Simulation summary

* rutile-type SiO2: MACE-MPA-0 (machine-learned potential) E − E(Cc) 205.5 meV atom⁻¹
* V3PdCu3Mg in P4mm, #99, -2.4% equibiaxial strain in (001): PBE (remark: doubtful: the average over energy may be far from the value at the Fermi level itself, and can even change the other way) D(E) averaged from about 0.2 eV below to about 0.2 eV above E_F 0.619 states/eV per atom
* Mg6AuSb in Amm2: LDA (remark: doubtful: it includes the strain energy of another functional's geometry) formation energy per atom -0.2 eV per atom
* GeSi3 in R3m: HSE06@PBE calculated E_g 1.1 eV
* cubic perovskite RbMgF3 in Pm-3m: PET-MAD-S 1.6 (machine-learned potential) formation energy per atom -3.6 eV per atom
* ordered Sn0.2Si0.8C in R3m, #160: GFN1-xTB (tight binding) direction-averaged hole mass m_h (harmonic mean) 1.155 m_0
* ordered PbS0.25Se0.75 in P-6m2, #187: PET-OMat-S (machine-learned potential) volume 36 Å3/atom
* Ca2In in Pnma, #62, +1% equibiaxial strain in (001): PBEsol volume 31 Å3/atom [observed: unstrained Ca2In (Pnma): volume 32.53 Å³/atom (diffraction)]
* NiFe in Cm, #8, +2% equibiaxial strain in (001): PBE lattice parameter a 8.220 Å, b lattice parameter 3.616 Å, c-axis length 6.939 Å, density ρ 8.243 g cm⁻³, average distance from each atom to its closest neighbor 2.472 Å, minimum first-shell coordination distance d_min of Fe 2.453 Å [observed: unstrained NiFe (tetrataenite, P4/mmm): density 8.28 g/cm³]
* Mg2MnO4 in Pbam, #55: PBE+U highest spin moment of any atom 3.150 Bohr magnetons
* Ir2Pd4Ge2Si in Pm, #6: PBE formation energy per atom -0.4 eV per atom
* Al3Sn in Pm-3n, #223, with the lattice vectors of Zr3Sn: PBE calculated E_g 0.0 eV
* MnW2Si in Fm-3m, #225: LAK (remark: not the ground state) D(E) averaged from about 0.2 eV below to about 0.2 eV above E_F 0.493 states/eV per atom, mean Fermi speed 6.114 10⁵ m/s, spin polarization P close to the Fermi level 20.99 %, highest spin moment of any atom 2.717 Bohr magnetons
* VNbAs2Cl2 in P2/m, +2% biaxial strain in the (010) plane: r2SCAN highest spin moment of any atom 1.928 Bohr magnetons
* Fe3AsO7 in R3m, #160, spins antiparallel between neighbouring (0001) planes: HSEsol total magnetic moment per atom 0.0 μB/atom
* Sb2Te3 in R-3m, #166: PET-OMat-S+D3(BJ) (machine-learned potential) bulk modulus B 25 GPa [observed: bulk modulus 44.8 GPa (single crystal)]
* Sc2GaB3N6 in Cm, #8: PET-MAD-S 1.6+D3(BJ) (machine-learned potential) (remark: without LO-TO splitting) highest phonon wavenumber at q = 0 (without LO–TO splitting) 1232 cm^-1
* MnCl3, 2D sheet: PBEsol highest spin moment of any atom 3.667 Bohr magnetons
* Zr2CN in R-3m, #166: PW91 D(E) averaged from about 0.2 eV below to about 0.2 eV above E_F 0.256 states/eV per atom, mean Fermi speed 8.099 10⁵ m/s
* Mg3Na2P2S in P4/mmm, #123, -1.6% equibiaxial strain in (001): PBEsol volume 18 Å3/atom
* BN in F-43m, #216, ε_[111] = +1.5%, uniaxial: CHGNet 0.3.0 (machine-learned potential) lowest zone-center optical phonon frequency (negative if imaginary) 745.2 cm^-1
* ScB2N3 in C2/m, on the lattice of AlB2N3: LDA (remark: doubtful: the cells may differ in a second way, such as a distortion that only some of them made, so their differences needn't come from the stated change) effective mass of electrons 0.86 m_0
* L12 AlFe3 in Pm-3m: PBEsol (remark: without LO-TO splitting) highest phonon wavenumber at q = 0 (without LO–TO splitting) 370 cm^-1
* TiSiN2O in P21, #4, +4.5% equibiaxial strain in (001): PET-OMat-S (machine-learned potential) elastic strain energy 28.62 meV atom⁻¹, ⟨σ_∥⟩ (tension positive) 7.416 GPa